According to revTPSS, FeCo6 in R-3, No. 148 has a cell volume per atom of 10.6 A^3/atom.

According to r²SCAN, K2NaFeO3 in C2/m, No. 12 has a cell volume per atom of 16.1 A^3/atom.

According to r²SCAN, RaCoO3 in C2/m, No. 12 has a cell volume per atom of 13.3 A^3/atom.

At the r²SCAN level, Ni2CrSe4 in C2/m, No. 12 shows a cell volume per atom of 18.0 A^3/atom.

According to r²SCAN, Ta3Sn in Fm-3m has a cell volume per atom of 18.6 A^3/atom. When Ta3Sn (Pm-3n) is measured, the volume is 18.36 Å³/atom (diffraction).

According to r²SCAN, Cu4O(AsO4)2 in P2_1/c, No. 14 has a cell volume per atom of 11.7 A^3/atom. When Cu4O(AsO4)2 (Pnma) is measured, the volume is 12.16 Å³/atom (diffraction).

According to r²SCAN, Zn2TiO4 in I-42d, No. 122 has a cell volume per atom of 12.5 A^3/atom. Experimentally, Zn2TiO4 (P4322) has a volume of 10.81 Å³/atom (diffraction).

At the revTPSS level, gamma TiAl shows a cell volume per atom of 15.9 A^3/atom.

At the r²SCAN level, Ce2Cu2Zn in C2/m shows a cell volume per atom of 20.8 A^3/atom.

At the r²SCAN+rVV10 level, CTe2 in I-42d, No. 122 (no spin) shows a cell volume per atom of 24.7 A^3/atom.

At the r²SCAN level, MgTa2Ru3 in P-3m1, No. 164 shows a cell volume per atom of 15.3 A^3/atom.

According to r²SCAN, SrCaBe4N4 in P-3m1, No. 164 has a cell volume per atom of 9.6 A^3/atom.

According to r²SCAN, alpha2-Ti3Ga has a cell volume per atom of 16.2 A^3/atom. In experiments on it, the volume is 16.54 Å³/atom (diffraction).

At the r²SCAN level, Pt2TiSi in Cmcm, No. 63 shows a cell volume per atom of 15.0 A^3/atom.

According to r²SCAN+U, KCrO2 in R-3m has a cell volume per atom of 12.0 A^3/atom. Measurements on it find a volume of 11.97 Å³/atom (diffraction).

According to r²SCAN, Mg3WO6 in R3, No. 146 has a cell volume per atom of 10.5 A^3/atom.

At the r²SCAN+rVV10 level, orthorhombic Sr2Si in Pnma shows a cell volume per atom of 32.9 A^3/atom. In experiments on it, the volume is 33.35 Å³/atom (diffraction).

According to r²SCAN+rVV10, pyrochlore La2Ti2O7 has a cell volume per atom of 12.8 A^3/atom. When La2Ti2O7 (P21) is measured, the volume is 12.65 Å³/atom (diffraction).

At the r²SCAN level, Mg4SiS6 in Cc, No. 9 shows a cell volume per atom of 21.6 A^3/atom.

According to r²SCAN, Ca2Zr3O8 in C2/m, No. 12 has a cell volume per atom of 14.3 A^3/atom.

According to r²SCAN, SrCeCu2Ge2 in P-3m1, No. 164 has a cell volume per atom of 21.5 A^3/atom.

At the r²SCAN level, PdZr23N12 in Pmm2, No. 25 (no spin) shows a cell volume per atom of 16.0 A^3/atom.

According to r²SCAN, Na5AgGe2S7 in C2/c, No. 15 has a cell volume per atom of 22.3 A^3/atom. In the lab, Na5AgGe2S7 (C2/c) shows a volume of 22.52 Å³/atom (296 K, diffraction).

At the r²SCAN level, Ni3CuN in Pm-3m shows a cell volume per atom of 10.1 A^3/atom.